PBE0 predicts that ZnTe (uniaxial strain ε = -0.8% along [001]) has a calculated smallest valence-to-conduction band gap at the same k-point of 2.478 eV. In the lab, unstrained ZnTe (F-43m) shows a band gap of 2.39 eV (2 K).
PET-MAD-S 1.6 (machine-learned potential) gives In2O3 (space group Pbca) (-1.5% biaxial strain in the (001) plane) a strain energy of 4.593 meV per atom and a half-trace of the in-plane stress tensor (compression negative) of -3.947 GPa.
PBE+U gives La₂YMn₂O₇ (space group Cmcm) a maximum local spin moment of 4.250 Bohr magnetons.
MACE-MPA-0 (machine-learned potential) predicts that Mn₂IrCoGe₂ (space group P-6m2) has a volume per atom of 14 A^3/atom.
LAK predicts that α-Zr (space group P63/mmc) has a volume per atom of 25 A^3/atom. Measurements on it find a volume of 23.28 Å³/atom (diffraction).
DFT-PBEsol predicts that L12 FeNi₃ (space group Pm-3m) (remark: without LO-TO splitting) has a highest phonon wavenumber at q = 0 (without LO–TO splitting) of 286 cm-1.
DFT-r2SCAN gives VMnB₂ (space group Amm2) (remark: doubtful: it includes the strain energy of another functional's geometry) a formation energy per atom of -0.6 eV atom⁻¹.
DFT-PBEsol gives MgSiN₂ (space group R-3m) a volume per atom of 9 A^3/atom.
DFT-PBEsol predicts that SiGe₅ (space group I-4m2) (remark: without LO-TO splitting) has a highest phonon wavenumber at q = 0 (without LO–TO splitting) of 393 cm-1.
DFT-r2SCAN predicts that TiTaGeSi3 (space group C222) has a maximum first-shell bond length around titanium of 3.264 Å.
BLYP gives WMoNi5Ir (space group Amm2) an average DOS within approximately ±0.2 eV of the Fermi level of 0.788 states/eV per atom.
PW91 gives HfAlC₂ (space group P4/mmm) a volume per atom of 12 A^3/atom.
CHGNet 0.3.0 (machine-learned potential) predicts that a two-dimensional crystal of CrPCl (uniaxial strain of +3% in the sheet plane, transverse to the shortest primitive vector, no Poisson relaxation) has a strain energy of 2.333 meV per atom and a uniaxial stress (tension positive) of 0.682 N/m.
GW (G0W0@PBE) predicts that PbCaHf2O6 (space group P4/mmm) (at 3 GPa) has a calculated Eg of 3.9 eV.
DFT (LDA) gives CaMgCo₂Al₈ (space group Cmmm) an average DOS within approximately ±0.4 eV of the Fermi level of 0.277 states/eV per atom.
r2SCAN+D3(BJ) predicts that LiCuCl₂ (space group R-3m) (at 9 GPa) has a volume per atom of 14 A^3/atom.
DFT (LDA) gives Hg₂O (space group Pn-3m) a volume per atom of 22 A^3/atom.
GLLB-SC predicts that ilmenite-type MgSnO₃ (-1.5% equibiaxial strain in (0001)) (remark: doubtful) has an orientationally averaged effective hole mass (harmonic average) of 2.045 m_0.
DFT-PBEsol gives CdHgZn₂S₄ (space group P3m1) (+1% equibiaxial strain in (10-10)) a calculated smallest valence-to-conduction band gap at the same k-point of 0.637 eV.
rev-vdW-DF2 predicts that AlB₅N₅Sb (space group Cm) (remark: doubtful: it includes the strain energy of another functional's geometry) has a formation energy per atom of -0.9 eV atom⁻¹.
PBE+U predicts that FeNi₃Ge₂O₈ (space group P2₁/c) has a cell parameter a of 4.996 Å, a b of 10.38 Å, a c lattice constant of 7.824 Å and a lattice angle β of the conventional cell of 129.4 deg.
DFT (LDA) gives fluorite-type CoSi2 (space group Fm-3m) (remark: without LO-TO splitting) a highest phonon wavenumber at q = 0 (without LO–TO splitting) of 348 cm-1.
SevenNet-0 (machine-learned potential) predicts that CsRbPbCl₆ (space group F-43m) has a polycrystalline longitudinal sound velocity of 1.885 km/s, a shear sound speed (polycrystalline) of 0.923 km/s and a ΘD (elastic) of 95.13 K.
DFT-r2SCAN gives SrGa₂Se₄ (space group Cccm) (-1.2% equibiaxial strain in (010)) (remark: doubtful) an orientationally averaged effective hole mass (harmonic average) of 0.724 m_0.
PBE+D3(BJ) predicts that Zr₃S₂Se₄ (space group P-3m1) (in the Pt₃S₂Se₄ lattice) has a mean nearest-neighbor separation of 2.535 Å and a mean Zr-site bond distance (CN = 6) of 2.552 Å.
PBE+D3(BJ) gives W₃MoS₈ (space group Pmm2) (remark: doubtful) an electron effective mass of 0.60 m_0.
DFT-PBEsol predicts that Ge3Si7 (space group R3m) has a cell parameter a of 3.897 Å, a c lattice constant of 47.69 Å, a density ρ of 3.292 g/cm3, a mean nearest-neighbor separation of 2.374 Å, a shortest bond length from Si to its first coordination sphere of 2.350 Å and a maximum first-shell bond length around silicon of 2.411 Å.
DFT-PBEsol predicts that rhombohedral Sb (uniaxial strain ε = +0.5% along [11-20]) has a mean transverse strain ε_trans of -0.181 %.
PBEsol+SOC predicts that a two-dimensional crystal of WSSe (both in-plane lattice constants changed by +1.6%) (remark: doubtful) has an electron affinity χ of 3.6 eV.
MACE-MPA-0+D3(BJ) (machine-learned potential) gives Li₂TiTeO₆ (space group R3) a volume per atom of 10 A^3/atom.
DFT-PBE predicts that HfTiO4 (space group Cm) (+2% uniaxial strain along [010], other dimensions held) (remark: doubtful) has an orientationally averaged effective hole mass (harmonic average) of 8.291 m_0.
PET-OMat-S (machine-learned potential) gives ZrTiSi₂ (space group P2₁/m) ((100) plane strained biaxially by +1%, remaining dimensions unchanged) a strain energy of 3.336 meV per atom and a half-trace of the in-plane stress tensor (compression negative) of 3.173 GPa.